First-principles data

With revTPSS, we obtain for Ti₂PtPdSi₄ (Pm, no. 6) (at 5 gigapascals) a calculated band gap of 0.00 eV.
Calculations on Hf₃N₄ (I4̄3d, no. 220) with HSE06@PBE yield a calculated band gap of 2.99 eV. Experiment gives Hf3N4 (cubic Th3P4 type, I-43d) a band gap of 1.8 eV (nearly direct; spectroscopy combined with theory, soft X-ray spectroscopy).
With HSE06@PBE, we obtain for WSSe (P3m1) a calculated band gap of 1.09 eV. Experiment gives WSSe (P3m1) an optical gap of 1.9 eV (film, 1 layer, 0 K, photoluminescence).
Calculations on PbSiCl₆ (C2, no. 5) (uniaxially strained by -2.4% along [100]) with PBE+D3(BJ) yield a calculated band gap of 3.37 eV.
Calculations on a nanosheet of SnBiSbS₄ with DFT (PBE) yield a calculated band gap of 0.65 eV.
With r2SCAN0, we obtain for La4HfTi3O14 (R-3m) a calculated band gap of 5.49 eV.
With PBE0@PBE, we obtain for KLaSn2O6 (P4/mmm) a calculated band gap of 3.88 eV.
With HSEsol, we obtain for Al₂InGa₃N₃Sb₃ (P31m, no. 157) a calculated band gap of 0.00 eV.
With optB88-vdW, we obtain for TiSi₂O₆ (C222, no. 21) a calculated band gap of 4.08 eV.
With GLLB-SC, we obtain for Li2TaNbO6 (R3) (+2.4% biaxial strain in the (0001) plane) a calculated band gap of 5.97 eV.
Calculations on Hg₃STe₂ (P3̄m1, no. 164) with r2SCAN+D3(BJ) yield a calculated band gap of 0.00 eV.
Calculations on GeSi₂N₄ (Pm, no. 6) (at 10 gigapascals) with DFT (PBEsol) yield a calculated band gap of 3.93 eV.